Nb<sub>2</sub>TiVO<sub>8</sub> (#12), sheared by +3% between the [010] and [001] axes / DFT (PBEsol) / DOS within ~0.4 eV of E<sub>F</sub>: 0.462 states/eV per atom / electron spin polarization in an energy window around E<sub>F</sub>: 52.93 % / largest local spin magnetic moment μ<sub>spin</sub>: 1.597 μ_B / strain energy: 3.035 meV per atom / shear stress: 2.978 GPa
Ti<sub>3</sub>Zn (#221), constrained to the Ti<sub>3</sub>Au lattice / DFT (PBEsol) (remark: doubtful) / N(E<sub>F</sub>): 1.043 states/eV per atom
copper aluminium ditelluride (CuAlTe<sub>2</sub>) (#156), +0.5% (0001) biaxial strain / DFT (PBEsol) / lowest optical phonon frequency at Γ (imaginary shown as negative): 32.22 1/cm
Ge2CO6 (C2), +1.6% biaxial strain in the (001) plane, other dimensions held / HSE06@PBE / calculated band gap: 5.57 eV
Mg<sub>3</sub>Zn<sub>2</sub>O<sub>5</sub> (#166) / DFT (PBE) / average volume per atom: 9.8 Å³/atom
rutile hafnium(IV) oxide / DFT (PBE) / shear modulus (VRH average): 100.9 GPa / E<sub>Hill</sub>: 260.4 GPa / C11: 260.9 GPa / C12: 179.1 GPa / C13: 139.8 GPa [lab value: HfO2 (P21/c): shear modulus = 109.2 GPa (powder, sonic resonance at room temperature); HfO2 (phase not stated): Young's modulus = 220 GPa]
WMo6 (Fmmm), -3% biaxial strain in the (010) plane, other dimensions held / PET-MAD-S 1.6 (machine-learned potential) / strain energy: 39.19 meV per atom / average in-plane stress (σ<sub>xx</sub> + σ<sub>yy</sub>)/2 (tensile > 0): -13.77 GPa
Li2Pd3SSe8 (R-3m) / DFT (PBE) / calculated band gap: 0.00 eV